Computed values

* Hf2ZrSn2S10 (Cm, no. 8), freestanding sheet, 2-layer-thick film: r2SCAN+rVV10 hole mass (harmonic mean over directions) 0.433 m_e
* K2AlF6 (P-3m1, no. 164): PBEsol shear modulus (Hill average) 11.97 GPa, Young's modulus (Hill average) 31.60 GPa, elastic constant C11 51.66 GPa, elastic constant C12 23.83 GPa, elastic constant C13 19.50 GPa, elastic constant C33 38.56 GPa
* HfMoPt4Si6 (Pm, no. 6), neutral O_{i} defect, 24 atoms per supercell, pure elements as reference: PBEsol formation energy -1.49 eV
* BaPd8P2 (C2/m), (001) surface, 22.5 Å film: HISS work function 4.84 eV
* VP2O7 (C2/c, no. 15), Fe_{V} defect, 1 out of 4: HSE06 computed gap between filled and empty levels 1.724 eV, net spin moment of the cell 7 μB, largest spin moment on one atom 3.940 μB
* TaNb2Mo3(110) surface (P4/mmm, no. 123), 6.8 Å thin film: v2-sregTM work function 4.73 eV
* tetragonal silver indium disulfide, Ga_{Ag} defect, 1 out of 8: HSE06 computed widest gap near the Fermi level 0.509 eV, computed gap between filled and empty levels 0.470 eV [measured: undoped AgInS2 (tetragonal chalcopyrite, I-42d): band gap = 1.87 eV]
* Mg2Al2Se3Te2 (P-3m1), sheet, 2 layers: HSE06+D3 mean distance to the nearest neighbour 2.512 Å
* BaZrN2 (I-42d, no. 122), C_{N} defect, x_C = 25%: HSE06 computed widest gap near the Fermi level 1.073 eV, computed gap between filled and empty levels 0.485 eV, net spin moment of the cell 1 μB, largest spin moment on one atom 0.339 μB [measured: undoped BaZrN2 (P4/nmm): band gap = 1.97 eV (polycrystal, optical absorption edge)]
* CaWO4 (I41/a), Mn substituting for Ca, 12.5% Mn: HSE06 computed widest gap near the Fermi level 5.464 eV, computed gap between filled and empty levels 5.464 eV, net spin moment of the cell 5 μB, largest spin moment on one atom 4.610 μB
* ordered In0.125Ga0.875N (Pm, no. 6), Al_{Ga} defect (site 2 of 7), 1 out of 14: PBEsol computed widest gap near the Fermi level 1.368 eV, computed gap between filled and empty levels 1.368 eV
* Ca2PdZn3Al4 (P-4m2, no. 115): PBEsol density of states within about 0.4 eV of the Fermi level 0.442 states/eV per atom
* Sr4Zn3F14 (P-62m, no. 189), O_{F} defect (site 4 of 4), 1 out of 28: r2SCAN+rVV10 net spin moment of the cell 1 μB, largest spin moment on one atom 0.440 μB
* Ag3In2GaSe6 (C2, no. 5), neutral In_{Ag} defect (site 1 of 4), 24 atoms per supercell, pure elements as reference: SevenNet-0 (machine-learned potential) formation energy -0.16 eV
* Sc2Hf2N3(001) surface (C2/m, no. 12), 10.8 Å thin film: r2SCAN+SOC work function 3.04 eV
* BaMg2Zn2Ge2 (R-3m, no. 166): PBEsol formation energy -0.31 eV/atom